Computed values

Task: estimate the HSE06 result for a substitutional tantalum impurity at the tungsten site in Hf1 O5 W1 (space group Cc, #9) (1/4 substitution).
Answer: calculated widest gap near the Fermi level 1.993 eV, calculated gap between filled and empty levels 1.782 eV, net spin moment of the cell 1 μB and largest spin moment on one atom 0.666 μB

Task: estimate the PBEsol result for the (100) surface of matlockite-type BaFI (space group P4/nmm) (11.5 Å film).
Answer: electron affinity 1.49 eV

Task: estimate the HSE12 result for Ce1 In5 Ir1 (space group P4/mmm, #123).
Answer: density of states within about 0.4 eV of the Fermi level 0.272 states/eV per atom, spin polarisation near the Fermi level -4.44 % and largest spin moment on one atom 0.981 μB

Task: estimate the HSE06 result for a (100)-oriented surface of As2 Au1 Pd1 Sr1 (space group P4/nmm, #129) (film thickness 8.9 Å).
Answer: calculated band gap 0.00 eV

Task: estimate the PBEsol result for a neutral nitrogen interstitial in Ba1 O8 Ta5 (space group P4/m, #83) (28-atom host supercell, chemical potentials taken from the elemental phases).
Answer: formation energy -0.64 eV

Q: What does HSE06+D3(BJ) give for a neutral zirconium vacancy (next to 6 S) in Pt3 S5 Se5 Zr2 (space group P3m1, #156) (45-atom host supercell, chemical potentials taken from the elemental phases) (remark: doubtful: it includes the strain energy of another functional's geometry)?
A: The formation energy is 10.44 eV.

Task: estimate the LDA result for Al substituting for Zn (site 2 of 4) in Hg2Zn2S3Te (space group Pm) (1 in 8).
Answer: substitution energy -0.01 eV

Task: estimate the MS0 result for a neutral cobalt vacancy in Co1 F5 Mg1 (space group C2/c, #15) (supercell size: 28 atoms) (remark: not the ground state).
Answer: net spin moment of the cell 15 μB and largest spin moment on one atom 3.367 μB

Task: estimate the r2SCAN+D3(BJ)-ATM result for a neutral H interstitial in Cu6ZnGa (space group P-6m2) (24-atom cell, from the pure elements).
Answer: formation energy 0.89 eV

Task: estimate the MACE-MPA-0 (machine-learned potential) result for Zn4Si3GeO12 (space group P-1).
Answer: shear modulus (Hill average) 119.4 GPa, Young's modulus (Hill average) 303.2 GPa, highest zone-centre vibration of the computed cell 772.0 cm⁻¹, energy of mixing from ZnGeO3 and ZnSiO3 in the Pnma structure 4.537 meV/atom, Poisson's ratio (Hill average) 0.270 and longitudinal speed of sound in a polycrystal 8.145 km/s

Task: estimate the optB88-vdW result for the (110) surface of Ti2MoSb (space group P4/mmm) (9.6 Å film) (remark: doubtful: it includes the strain energy of another functional's geometry).
Answer: surface energy 1.22 J/m²

Q: What does r2SCAN+SOC give for Bi1 Cu1 Zn1 (space group F-43m, #216)?
A: The density of states within about 0.4 eV of the Fermi level is 0.282 states/eV per atom.

Task: estimate the PBEsol result for the (110) surface of Li2CdGe (space group Fm-3m) (6.7 Å film).
Answer: density of states within about 0.2 eV of the Fermi level 0.417 states/eV per atom

Task: estimate the r2SCAN result for a (010)-oriented surface of Fe1 Ge4 Ni1 Y2 (space group Amm2, #38) (film thickness 10.2 Å).
Answer: density of states within about 0.2 eV of the Fermi level 0.541 states/eV per atom, spin polarisation near the Fermi level -1.17 % and largest spin moment on one atom 2.833 μB

Task: estimate the TM result for I4 K2 Te1 (space group I4/mmm, #139).
Answer: electron effective mass 0.43 electron masses

Task: estimate the vdW-DF result for a sheet of Pd3V2S8 (space group P-3m1) (2 layers).
Answer: ionization energy 6.77 eV

Q: What does r2SCAN give for a neutral tantalum vacancy in Pt2 Ta1 (space group Immm, #71) (supercell size: 27 atoms)?
A: The density of states within about 0.4 eV of the Fermi level is 0.521 states/eV per atom.

Task: estimate the r2SCAN result for a neutral aluminum-on-nickel antisite in Al1 Co1 Fe1 Ni1 (space group F-43m, #216) (32-atom host supercell, chemical potentials taken from the elemental phases).
Answer: formation energy 0.87 eV

Q: What does r2SCAN+SOC give for the neutral molybdenum self-interstitial in Mo1 S4 Sn3 Te4 (space group Cm, #8) (supercell size: 24 atoms)?
A: The density of states within about 0.4 eV of the Fermi level is 0.334 states/eV per atom.

Q: What does GAM give for a (010)-oriented surface of Ga2 O7 Ti2 (space group P2₁/c, #14) (film thickness 14.7 Å)?
A: The electron affinity is 4.18 eV.

Q: What does r2SCAN give for eta-AuSn₄ (space group Ccce, #68)?
A: The lattice constant a is 6.490 Å, the lattice constant b is 12.03 Å, the lattice constant c is 6.534 Å, the density is 8.748 g/cm³, the mean distance to the nearest neighbour is 2.891 Å and the shortest distance between two atoms is 2.891 Å.
In experiments on it, a = 6.516 Å (298 K, Bond X-ray diffractometry, on the paper's own axes). In experiments on AuSn4 (η, PtSn4 type, Aea2), the density is 9.2 g/cm³.

Task: estimate the HSE06 result for Cd1 O1 (space group Pm-3n, #223).
Answer: calculated smallest direct gap 1.551 eV
In experiments on Cd1 O1 (phase not stated), the smallest direct gap is 2.28 eV (100 K, thermoreflectance).

Task: estimate the optB86b-vdW result for a substitutional zinc impurity at the nickel site (site 5 of 5) in Ni12 Pt1 Sb3 (space group P4/mmm, #123) (8.33% Zn doping).
Answer: density of states within about 0.4 eV of the Fermi level 1.085 states/eV per atom

Q: What does DD-RSH-CAM give for a neutral hydrogen vacancy (2-fold site) in Al1 H5 K2 (space group P4/mmm, #123) (supercell size: 32 atoms)?
A: The calculated gap between filled and empty levels is 2.192 eV, the net spin moment of the cell is 1 μB and the largest spin moment on one atom is 0.022 μB.